Simulation summary

DFT-PBEsol run on Cd7ZnO8 (P4/mmm), substitutional indium impurity at the cadmium site (In_Cd) (site 3 of 4), 1 in 14 finished: DOS near EF (about ±0.4 eV) = 0.039 states/eV per atom
TM run on Ga3AlN3As (Pm) finished: DOS near EF (about ±0.4 eV) = 0.047 states/eV per atom
DFT-r2SCAN run on Ti3Ag4 (I4/mmm) finished: DOS near EF (about ±0.4 eV) = 0.558 states/eV per atom, spin polarization around the Fermi energy = 5.80 %, maximum local spin moment = 0.746 μB
BEEF-vdW run on Zr4RhGe (I422), substitutional antimony impurity at the germanium site (Sb_Ge), 1 in 4 finished: DOS near EF (about ±0.4 eV) = 1.029 states/eV per atom
DFT-PBEsol run on LiMnAs (P4/nmm) finished: DOS near EF (about ±0.4 eV) = 0.236 states/eV per atom, maximum local spin moment = 3.434 μB [lab value: ordered moment 3.72 μB (tetragonal, antiferromagnetic, for Mn, 1.6 K, neutron powder diffraction)]
optB86b-vdW run on Co2FeSi (Fm-3m) finished: DOS near EF (about ±0.4 eV) = 1.165 states/eV per atom, spin polarization around the Fermi energy = -67.00 %, maximum local spin moment = 2.668 μB [lab value: ordered moment 2.6 μB (L2_1 full Heusler, for Fe, 300 K, XMCD at L2)]
AM05 run on B2 NiAl (Pm-3m), substitutional silver impurity at the aluminum site (Ag_Al), 1 in 16 finished: DOS near EF (about ±0.4 eV) = 0.451 states/eV per atom
DFT (LDA) run on Sc4BiSe3 (I4/mmm) finished: DOS near EF (about ±0.4 eV) = 0.616 states/eV per atom